{"compound": "VOBrI", "system": "free-standing 2D crystal, fixed NbOBrI cell", "method": "HSE06 hybrid DFT", "computed band gap [eV]": 2.17}
{"compound": "GaAlSe3", "space_group": "C2/m", "method": "r2SCAN meta-GGA", "computed band gap [eV]": 0.61}
{"compound": "Li4SiGeO6", "space_group": "Cm", "system": "-2.4% [001] uniaxial strain", "method": "HSE06@PBE", "computed band gap [eV]": 6.10}
{"compound": "Ge2SeS", "space_group": "Pmc21", "system": "+2.4% biaxial strain in the (001) plane, other dimensions held", "method": "HSE06@PBE", "computed band gap [eV]": 1.81, "experiment": "unstrained Ge2SeS (alloy, Pnma): band gap = 1.38 eV (polarised absorption and photoreflectance)"}
{"compound": "TiMoN", "space_group": "I-4m2", "system": "+2% [001] uniaxial strain", "method": "RPBE", "computed band gap [eV]": 0.00}
{"compound": "Sn2N", "space_group": "I41/amd", "method": "DFT (PBE)", "computed band gap [eV]": 0.00}
{"compound": "Li2ZnNb2O7", "space_group": "I4/mmm", "method": "DFT (PBE)", "computed band gap [eV]": 1.22}
{"compound": "Cd6Mg2S3Se5", "space_group": "R3m", "method": "DFT (PBEsol)", "computed band gap [eV]": 0.00}
{"compound": "Ge2SiN4", "space_group": "R3m", "system": "+0.75% biaxial strain in the (0001) plane", "method": "PBE0@PBE", "computed band gap [eV]": 3.74}
{"compound": "icosahedral boron arsenide (B6As)", "method": "GLLB-SC", "computed band gap [eV]": 3.66, "experiment": "band gap = 3.47 eV (0 K, photoluminescence at 8-294 K)"}
{"compound": "Ga2CS", "space_group": "R3m", "system": "+1% [0001] uniaxial strain", "method": "rev-vdW-DF2", "computed band gap [eV]": 0.84}
{"compound": "antifluorite magnesium germanide", "system": "under 1 GPa", "method": "GLLB-SC", "computed band gap [eV]": 0.48, "experiment": "Mg2Ge (cubic, Fm-3m) at ambient pressure: band gap = 0.55 eV"}